Simulation summary

Zr₃GeO₈ (space group Amm2) was studied in PBE, where its calculated lowest direct bandgap equals 2.634 eV.
Within HSE06@PBE, In₂GaAlAs₂P₂ (space group Pmm2) (shear strain of +4.5% between the [100] and [010] directions) is found to have a calculated lowest direct bandgap of 1.543 eV.
Within rSCAN, ordered Ge₀.₂₅Si₀.₇₅O₂ (space group Fmm2) is found to have a calculated lowest direct bandgap of 5.550 eV.
Within LDA, ordered Ge₀.₂₅Si₀.₇₅ (space group P3m1) is found to have a calculated lowest direct bandgap of 0.628 eV.
Within GW (G0W0@PBE), half-Heusler TaFeSb (space group F-43m) (-3% uniaxial strain along [110]) is found to have a calculated lowest direct bandgap of 0.987 eV.
Within HSE06@PBE, HgZn₃S₂Se₂ (space group P3m1) is found to have a calculated lowest direct bandgap of 0.961 eV.
Within LDA, Ge3Si3N8 (space group Cc) (+1.2% biaxial strain in the (001) plane) is found to have a calculated lowest direct bandgap of 3.027 eV.
ordered MgSe₀.₇₅Te₀.₂₅ (space group P3m1) (ε_[11̄00] = +0.8%, uniaxial) was studied in HSE06@PBE, where its calculated lowest direct bandgap equals 2.443 eV.
ScTaO4 (space group P-4m2) was studied in GW (G0W0@PBE), where its calculated lowest direct bandgap equals 4.353 eV.
A freestanding sheet of WTe₂ was studied in PBEsol, where its calculated lowest direct bandgap equals 1.063 eV.
HfSnO₄ (space group P4̄m2) was studied in PBEsol, where its calculated lowest direct bandgap equals 1.811 eV.
Zr₃Si₃N₈ (space group R3̄m) was studied in HSE06@PBE, where its calculated lowest direct bandgap equals 2.910 eV.
Within PBE0, Sn₃CdO₄ (space group Cm) (cell parameters taken from Sn₃GeO₄) is found to have a calculated lowest direct bandgap of 2.680 eV.
Within GLLB-SC, Li₂PbMgP₂O₈ (space group P3̄) is found to have a calculated lowest direct bandgap of 8.095 eV.
Within LDA, HfSi₃O₈ (space group P3m1) (cell parameters taken from GeSi₃O₈) is found to have a calculated lowest direct bandgap of 4.477 eV.
PbSiO₃ (space group Pm3̄m) (-1.6% (111) biaxial strain) was studied in WC, where its calculated lowest direct bandgap equals 3.119 eV.
Within HSEsol, SnGeO2 (space group Pmn21) is found to have a calculated lowest direct bandgap of 2.815 eV.
Experiment gives Cd0.2Zn0.8Se (alloy, zincblende, F-43m) a band gap of 2.37 eV (film, 300 K, spectroscopic ellipsometry). ordered Cd₀.₂Zn₀.₈Se (space group I4̄m2) (shear strain of +2.25% between the [110] and [001] directions) was studied in PBE, where its calculated lowest direct bandgap equals 0.893 eV.
Pb₄Zn₂SeTe₅ (space group Pm) was studied in GLLB-SC, where its calculated lowest direct bandgap equals 1.525 eV.
Within PBE, orthorhombic KNbO₃ (+2% (100) biaxial strain) is found to have a calculated lowest direct bandgap of 3.197 eV.
cubic RbMgF₃ was studied in GW (G0W0@PBE), where its calculated lowest direct bandgap equals 11.47 eV.
In experiments on La2Sn2O7 (Fd-3m), the band gap is 4.5 eV (pyrochlore). Within PBE0@PBE, La₂Sn₂O₇ pyrochlore is found to have a calculated lowest direct bandgap of 5.145 eV.
LiSrP (space group P6̄2m) (cell parameters taken from LiBaP) was studied in GW (G0W0@PBE), where its calculated lowest direct bandgap equals 2.192 eV.
Cd3HgZn2Te6 (space group P3m1) (at 6 GPa) was studied in HSE06@PBE, where its calculated lowest direct bandgap equals 1.354 eV.